First-principles data

As measured, RhV (P4/mmm) at ambient pressure has a volume of 13.58 Å³/atom (diffraction). At the r2SCAN level, L10 RhV (under 9 GPa pressure) shows a volume of 13.0 Å³ per atom.

At the r2SCAN level, HfPbSe3 in Amm2 shows a volume of 29.0 Å³ per atom.

According to r2SCAN+D3(BJ), Xe in P63/mmc has a volume of 61.2 Å³ per atom.

At the r2SCAN level, F6InMnV in P312 shows a volume of 16.5 Å³ per atom.

According to PBEsol, CeLi2In in P4/mmm (P4/mmm order with 67% unlike pairs) has a volume of 20.7 Å³ per atom.

At the r2SCAN level, KCuC2N2 in R-3m (remark: doubtful: two programs disagree under PBEsol) shows a volume of 22.4 Å³ per atom.

At the SevenNet-l3i5 (machine-learned potential) level, F6GeRh in R-3 shows a volume of 12.7 Å³ per atom.

According to PBEsol, PbZr in I41/amd has a volume of 23.1 Å³ per atom.

At the LAK level, HfLaO6Sb in P312 shows a volume of 14.6 Å³ per atom.

At the PET-OMat-S (machine-learned potential) level, InPu2Rh2 in P4/mbm (uniaxially strained by +0.8% along [100]) shows a volume of 21.1 Å³ per atom.

According to LAK, InAlB2N4 in I-42m has a volume of 9.2 Å³ per atom.

At the r2SCAN+rVV10 level, HfS3TeV in P3m1 (+1.5% (0001) biaxial strain) shows a volume of 23.1 Å³ per atom.